We ran GGA-PBE on Mg3CdF8 [Pm-3m] (remark: without LO-TO splitting) and found that its maximum zone-center phonon frequency (no LO-TO splitting) is 468 cm⁻¹.

When Ga7P4As3 [Cm] is calculated with GGA-PBE, the calculated lowest direct bandgap is 1.176 eV.

In the lab, FeRh6B3 (alloy, P63mc) shows a saturation moment per atom of 0.36 μB (magnetisation measurement). When FeRh6B3 [Cm] is calculated with GGA-PBE, the total magnetic moment per atom is 0.39 Bohr magnetons per atom.

In experiments on unstrained SnS2 (P-3m1), the band gap is 2.31 eV. We ran HSE06@PBE on SnS2 [Fd-3m] (+1.5% equibiaxial strain in (001)) and found that its calculated bandgap energy is 1.94 eV.

When Si2GeN4 [P21/m] (uniaxial ε_[010] = +2%, ε_⊥ = 0) is calculated with GFN1-xTB (tight binding), the electron effective mass is 0.97 m_e.

When PbSc2ZrO6 [R32] (at 16 GPa) is calculated with GGA-PBEsol, the volumetric change is -8.920 %.

When Rh11PdNi2B6 [Cm] is calculated with GGA-PBE, the volume is 11.5 A^3/atom.

We ran GGA-PBE on Ge3Si [P3m1] (uniaxially strained by -1.5% along [0001]) and found that its E_strain is 2.570 meV per atom and its σ_uniaxial (tensile > 0) is -2.397 GPa.

When Fe3Co2O5 [R-3m] (uniaxially strained by -1% along [0001]) is calculated with GGA-PBEsol, the unit-cell parameter a is 3.073 Å, the lattice parameter c is 34.38 Å, the D_calc is 6.476 g/cm³, the mean distance to the closest neighbouring atom is 2.104 Å, the minimum first-shell distance around Co is 2.096 Å and the first-shell Co bond distance (max.) is 2.112 Å.

We ran PBEsol+U on a sheet of CrSBr (uniaxially strained in-plane by -1.2%, normal to a shortest lattice vector) and found that its ionization energy is 6.38 eV.

When InGaAlAs3 [Cm] is calculated with GGA-PBE, the electron effective mass is 0.04 m_e.

When Ge2SiN4 [Pm] (+3% biaxial strain in (001), no Poisson relaxation) is calculated with PBE+D3(BJ), the calculated bandgap energy is 2.29 eV.

When GaAlBSb3 [C2221] is calculated with HSE06@PBE, the calculated lowest direct bandgap is 0.993 eV.

We ran MACE-MPA-0 (machine-learned potential) on ZnSiN2 [P-6m2] and found that its volume is 10.5 A^3/atom.

We ran PET-OMat-S (machine-learned potential) on cubic ZnTe (+2.4% biaxial strain in (001), no Poisson relaxation) and found that its E_strain is 8.914 meV per atom and its mean in-plane stress σ_∥ (positive = tensile) is 1.980 GPa.

We ran r2SCAN+rVV10 on TiV2NbO8 [Cmm2] (remark: doubtful: it includes the strain energy of another functional's geometry) and found that its enthalpy of formation is -2.91 eV per atom.

We ran GW (G0W0@PBEsol) on cubic perovskite KNbO3 (+1.5% equibiaxial strain in (001)) and found that its calculated lowest direct bandgap is 3.195 eV.

When Ni4B3 (C2/c) is measured, the volume is 8.52 Å³/atom (diffraction). When Ni4B3 [C2/c] is calculated with GGA-PBE, the volume is 8.6 A^3/atom.

We ran GGA-PBEsol on Sc2ZrNbAg4 [Pmm2] and found that its D_calc is 7.951 g/cm³, its mean distance to the closest neighbouring atom is 2.883 Å, its unit-cell parameter a is 2.995 Å, its unit-cell edge length b is 4.786 Å, its lattice parameter c is 10.28 Å and its average distance from the Zr site to its 12 nearest neighbors is 3.003 Å.

We ran PET-OMAD-S (machine-learned potential) on TiTa [Cmmm] and found that its bulk elastic modulus is 134 GPa.

We ran AM05 on Na2TaNbO6 [R3] (remark: doubtful: it includes the strain energy of another functional's geometry) and found that its enthalpy of formation is -2.53 eV per atom.

When MoFe2B4 [Immm] (uniaxially strained by +0.75% along [001]) is calculated with LAK (remark: doubtful: the cells may be in different spin or electronic states, so their differences needn't come from the stated change), the D(E) averaged from about 0.2 eV below to about 0.2 eV above E_F is 0.471 states/eV per atom, the DOS spin polarization near E_F is -25.12 % and the largest on-site spin moment is 2.055 μB.

When Pd3Pb2S2 [R-3m] (-2% uniaxial strain along [11-20]) is calculated with GGA-PBEsol, the mean transverse strain ε_trans is 0.694 %.

When VTaO4 [Cmc21] (using the ScTaO4 cell parameters) is calculated with GGA-PBEsol, the largest on-site spin moment is 1.812 μB.

We ran DFT-LDA on SnMgSiGeN4 [Cm] (+1% biaxial strain in the (001) plane) and found that its electron effective mass is 0.55 m_e.

We ran MACE-MPA-0 (machine-learned potential) on Sn2Ge2SeS2Te [Pm] (Pm ordered phase, 67% dissimilar pairs) and found that its volume is 26.9 A^3/atom.

When Zn3Hg3S3TeSe2 [P31m] is calculated with PET-OMAD-S (machine-learned potential) (remark: without LO-TO splitting), the maximum zone-center phonon frequency (no LO-TO splitting) is 294 cm⁻¹.

We ran GGA-PBEsol on HfTiN [Cmmm] (uniaxially strained by +3.6% along [001]) and found that its D(E) averaged from about 0.2 eV below to about 0.2 eV above E_F is 0.483 states/eV per atom, its E_strain is 19.54 meV per atom and its σ_uniaxial (tensile > 0) is 12.49 GPa.

When LuCu2InO4 [P-3m1] is calculated with GGA-PBE (remark: without LO-TO splitting), the maximum zone-center phonon frequency (no LO-TO splitting) is 700 cm⁻¹.

We ran PBE+D3(BJ) on HfSn3S8 [P2/m] (+0.5% equibiaxial strain in (001)) and found that its volume is 22.5 A^3/atom.

We ran PBE+D3(BJ) on VPt2Te6 [C2/m] and found that its volume is 24.6 A^3/atom.

We ran GGA-PBE on InGaAlP3 [P3m1] (remark: doubtful: it includes the strain energy of another functional's geometry) and found that its enthalpy of formation is -0.40 eV per atom.